Calculated properties

Within r²SCAN, for the best-conducting or the mean polarisation, rhombohedral Fe8GaHf3 [No. 160] (wavelength: 633, thickness: 10) (remark: above a zero of ε1 at 0.84 eV that is too damped to count) is found to have an energy of the first plasmon for the polarisation of highest conductivity or averaged over polarisations of 18.34 eV.
cubic Ga2NTi3 [No. 213] was studied in r²SCAN, where its magnetization M equals 0.0 μ_B/atom.
Within r²SCAN, monoclinic GeS3Sc6 [No. 12] is found to have a volume of 21 Å³ per atom.
B27 CuY was studied in r²SCAN+rVV10, from the Fermi surface, where its mean plasma energy ħω_p equals 3.07 eV.
monoclinic GeO4Sn [No. 13] was studied in BSE on r²SCAN, where its X-ray linear dichroism (XLD) at the oxygen K edge equals 1.61 Mb and its redshift of the first oxygen K-edge peak from the conduction band onset by the Bethe-Salpeter equation equals -1.7 eV.
hexagonal KSbSn [No. 186] was studied in strained cells' levels (r²SCAN, without spin-orbit coupling), where its hole deformation potential equals 2.0 eV.
Within G0W0 with spin-orbit coupling, scheelite-type SrMoO4 [I41/a] is found to have a calculated energy band gap of 6.2 eV.
In the lab, PtSb2 (Pa-3) shows a volume of 22.28 Å³/atom (diffraction). pyrite-type PtSb2 was studied in r²SCAN, where its volume equals 23 Å³ per atom.
Within r²SCAN, chalcopyrite As2MgSn is found to have a max. principal κL (300 K, BTE, r2SCAN) of 14.39 W/mK.
Within Boltzmann equation in r²SCAN+U, rhombohedral CaMgO2 [No. 166] (temperature: 300) is found to have an isotropically averaged lattice contribution to the thermal conductivity at 300 K (DFT+U, r2SCAN functional) of 14.77 W/mK, a lowest directional κL at 300 K (r2SCAN+U, phonon BTE) of 14.03 W/mK, a lattice thermal conductivity anisotropy κ_max/κ_min at 300 K (r2SCAN+U, BTE) of 1.16, a mean relative phonon linewidth at 300 K (BTE, r2SCAN+U) of 1.76 % and a relative contribution of phonon coherences to the lattice thermal conductivity at 300 K (BTE, r2SCAN+U) of 1.99 %.
Zr4GaN2 [Cmcm] was studied in r²SCAN, where its calculated energy band gap equals 0.0 eV.
Within r²SCANh, of the electrons alone, at long wavelengths, MoSb14O24 [P1] is found to have a birefringence of 0.056 and a refractive index n of 1.967.
Within r²SCAN, PdAu3 [I4/mmm] is found to have a vF (rms) of 10.56 10⁵ m/s, an unscreened plasma frequency along a of 7.03 eV, a plasma frequency ωp along b of 7.03 eV and a plasma frequency ωp along c of 7.32 eV.
GeSi2O6 [C2] (wavelength: 248, thickness: 2000, diameter: 50, bias: 3, gap: HSE06, bands: semilocal) was studied in a photodiode's simulation (drift-diffusion, with HSE06's gap and AMSET on r²SCAN's bands), where its QE at 248 nm equals 0.00 % and its bandwidth-efficiency product equals 0.00 GHz.
Within HSE06, with r²SCAN's spin-orbit correction, Ba4PtO6 [R-3c] is found to have a calculated photodiode Eg of 3.40 eV.
Within r²SCAN, from the elastic constants, CuIn3Se5 [P1] is found to have a compressional wave speed in the polycrystal of 3.27 km/s, a shear-wave speed in the polycrystal of 1.82 km/s and a Debye characteristic temperature from elastic data of 197 K.